crystal  symmetry  case  method  remark  highest zone-center phonon [cm⁻¹]  experiment
LaCu2HgSi  I4mm  on the lattice of LaZn2HgSi  PET-OMat-S (machine-learned potential)  without LO-TO splitting  284  -
ZrMoS2Te2  P-6m2  -  rVV10  without LO-TO splitting  345  -
InGa3PAs3  R3m  +3% uniaxial strain along [1-100]  DFT (PBEsol)  without LO-TO splitting  323  -
Ti2AlN MAX phase  -  -  DFT (r2SCAN)  without LO-TO splitting  600  -
Ti5VNiPd  Pmm2  +4.5% biaxial strain in the (100) plane  DFT (r2SCAN)  without LO-TO splitting  322  -
Cu2InAlSe4  I-4  +0.75% biaxial strain in the (001) plane  SevenNet-l3i5+D3(BJ) (machine-learned potential)  without LO-TO splitting  345  -
Sc2TaPt3  Immm  -  hybrid DFT (HSE06)  without LO-TO splitting  236  -
HgZn5S3Se3  P3m1  -  Stillinger-Weber (force field)  without LO-TO splitting  452  -
ZnTe (zinc telluride)  P6422  -  DFT (PBEsol)  without LO-TO splitting  201  ZnTe (zinc blende, F-43m): highest zone-centre phonon = 177 cm⁻¹ (single crystal, 300 K, off-resonance Raman)
CdAlSbSe  R3m  -3% biaxial strain in the (0001) plane, other dimensions held  DFT (r2SCAN)  without LO-TO splitting  362  -
MnFe2Ni  I4/mmm  -  MEAM (force field)  without LO-TO splitting  250  -
In2Ga2AlP5  R3m  -  GFN1-xTB (tight binding)  without LO-TO splitting  390  -
ZnIn2Te2Se2  C2  -  DFT (PBEsol)  without LO-TO splitting  196  -
GeSi9  Imm2  -  PET-OMAD-S (machine-learned potential)  without LO-TO splitting  500  -
Ti2ZrRh  P4/mmm  -  DFT (PBEsol)  without LO-TO splitting  251  -
kesterite AZTS  -  at 4 GPa  hybrid DFT (HSE06)  without LO-TO splitting  371  -
W3In  Pm-3n  -  hybrid DFT (HSE06)  without LO-TO splitting  225  -
MgZrPdCu  F-43m  -  DFT (PBEsol)  without LO-TO splitting  269  -
Zn5SeTe4  I-4  -  DFT (r2SCAN)  without LO-TO splitting  200  -
Bi3S3O2  I4/mmm  +3% uniaxial strain along [100], other dimensions held  PET-OMAD-S+D3(BJ) (machine-learned potential)  without LO-TO splitting  514  -
Heusler MnFe2Si  -  -0.8% biaxial strain in the (110) plane  DFT (PBEsol)  without LO-TO splitting  369  -
F (elemental fluorine)  R-3m  at 3 GPa  rVV10  without LO-TO splitting  893  -
AgAl4Si  I41/amd  -  DFT (PBEsol)  without LO-TO splitting  331  -
BaO2 (barium dioxide)  Cmcm  -3.6% uniaxial strain along [010]  GAM  without LO-TO splitting  835  unstrained BaO2 (I4/mmm): highest zone-centre phonon = 843 cm⁻¹ (powder, Raman)